r2SCAN gives SnNiCa (P4/nmm) (remark: without LO-TO splitting) a highest-frequency Γ mode without LO–TO splitting of 200 1/cm.

PBEsol gives SrLaN4 (C2) (remark: without LO-TO splitting) a highest-frequency Γ mode without LO–TO splitting of 1469 1/cm.

PBEsol gives TaZrMo2P4 (Amm2) (remark: without LO-TO splitting) a highest-frequency Γ mode without LO–TO splitting of 426 1/cm.

GFN1-xTB (tight binding) gives CoSi (Immm) (+2.25% shear strain between [010] and [001]) (remark: without LO-TO splitting) a highest-frequency Γ mode without LO–TO splitting of 483 1/cm. Experiment gives unstrained CoSi (B20 cubic, P213) a highest zone-centre phonon of 423.4 cm⁻¹ (single crystal, 40 K, inelastic neutron scattering).

PET-OMat-S (machine-learned potential) gives Au3Na2KSbP (R3m) ((0001) in-plane biaxial strain of +1.6%, no out-of-plane cell relaxation) (remark: without LO-TO splitting) a highest-frequency Γ mode without LO–TO splitting of 315 1/cm.

r2SCAN predicts that Ga7Cu (Fm-3m) (using the AgGa7 cell parameters) (remark: without LO-TO splitting) has a highest-frequency Γ mode without LO–TO splitting of 153 1/cm.

r2SCAN gives Cu2SrSiS4 (I-42m) (+3.6% isotropic strain within the (001) plane) (remark: without LO-TO splitting) a highest-frequency Γ mode without LO–TO splitting of 507 1/cm.

PBEsol predicts that TiNb2Ru (F-43m) (at 9 GPa) (remark: without LO-TO splitting) has a highest-frequency Γ mode without LO–TO splitting of 284 1/cm.

PBEsol predicts that PdTa3 (Cmmm) (remark: without LO-TO splitting) has a highest-frequency Γ mode without LO–TO splitting of 185 1/cm.

r2SCAN gives FeLu2KO6 (R-3) (remark: without LO-TO splitting) a highest-frequency Γ mode without LO–TO splitting of 706 1/cm.

SevenNet-0 (machine-learned potential) gives VNi2Al (Fm-3m) (remark: without LO-TO splitting) a highest-frequency Γ mode without LO–TO splitting of 287 1/cm.

HSE06 gives barium metatantalate (P-31m) (remark: without LO-TO splitting) a highest-frequency Γ mode without LO–TO splitting of 786 1/cm.

PET-OMAD-S (machine-learned potential) gives Cd5ZnSSe5 (R3) (+1% biaxial strain in the (0001) plane) (remark: without LO-TO splitting) a highest-frequency Γ mode without LO–TO splitting of 267 1/cm.

r2SCAN predicts that FeSi-type manganese monosilicide (remark: without LO-TO splitting) has a highest-frequency Γ mode without LO–TO splitting of 447 1/cm. Experimentally, it has a highest zone-centre phonon of 452 cm⁻¹ (single crystal, 17 K, Raman scattering).

PET-OMat-S (machine-learned potential) predicts that WTa2 (P4/nmm) (remark: without LO-TO splitting) has a highest-frequency Γ mode without LO–TO splitting of 186 1/cm.

PBEsol gives Al2Sc2Y3N7 (I4/mmm) (remark: without LO-TO splitting) a highest-frequency Γ mode without LO–TO splitting of 786 1/cm.

r2SCAN gives RbCsH4N2 (Pm) (remark: without LO-TO splitting) a highest-frequency Γ mode without LO–TO splitting of 3442 1/cm.

r2SCAN gives Hg4MgSeTe4 (Imm2) (at 1 GPa) (remark: without LO-TO splitting) a highest-frequency Γ mode without LO–TO splitting of 274 1/cm.

BEEF-vdW gives Cu3Ti (Pm-3m) (remark: without LO-TO splitting) a highest-frequency Γ mode without LO–TO splitting of 221 1/cm.

PET-OMAD-S (machine-learned potential) predicts that RuNbTa2 (P4/mmm) (remark: without LO-TO splitting) has a highest-frequency Γ mode without LO–TO splitting of 241 1/cm.

SevenNet-l3i5 (machine-learned potential) predicts that GaAuBi2 (R3m) (remark: without LO-TO splitting) has a highest-frequency Γ mode without LO–TO splitting of 162 1/cm.

r2SCAN predicts that scandium dioxide (P-1) (+3% uniaxial deformation along [001], cell otherwise fixed) (remark: without LO-TO splitting) has a highest-frequency Γ mode without LO–TO splitting of 1071 1/cm.

PET-MAD-S 1.6 (machine-learned potential) gives NbTiGeC (P63mc) (remark: without LO-TO splitting) a highest-frequency Γ mode without LO–TO splitting of 620 1/cm.

PBEsol predicts that BiInAg2Cl6 (R3) (using the Na2InBiCl6 cell parameters) (remark: without LO-TO splitting) has a highest-frequency Γ mode without LO–TO splitting of 245 1/cm.

rVV10 gives Bi2SnTe4 (R-3m) (remark: without LO-TO splitting) a highest-frequency Γ mode without LO–TO splitting of 132 1/cm. Experiment gives it a highest zone-centre phonon of 131 cm⁻¹ (single crystal, Raman at 514 nm).

r2SCAN gives Pt2Co3Rh (P2/m) (remark: without LO-TO splitting) a highest-frequency Γ mode without LO–TO splitting of 245 1/cm.

HISS gives C11b AlCr2 (I4/mmm) ((110) in-plane biaxial strain of +1.6%, no out-of-plane cell relaxation) (remark: without LO-TO splitting) a highest-frequency Γ mode without LO–TO splitting of 447 1/cm.

PBEsol gives ZnLuLi (P-62m) (remark: without LO-TO splitting) a highest-frequency Γ mode without LO–TO splitting of 420 1/cm.

HSE06 predicts that Au2CaP (Cm) (remark: without LO-TO splitting) has a highest-frequency Γ mode without LO–TO splitting of 344 1/cm.

LDA gives Al2InP2N (I-4m2) (remark: without LO-TO splitting) a highest-frequency Γ mode without LO–TO splitting of 490 1/cm.

LDA predicts that AgAl4 (R-3m) (remark: without LO-TO splitting) has a highest-frequency Γ mode without LO–TO splitting of 333 1/cm.

PET-OMat-S (machine-learned potential) gives scheelite-type barium tungstate (remark: without LO-TO splitting) a highest-frequency Γ mode without LO–TO splitting of 869 1/cm. In experiments on BaWO4 (I41/a), the highest zone-centre phonon is 925 cm⁻¹ (spontaneous Raman).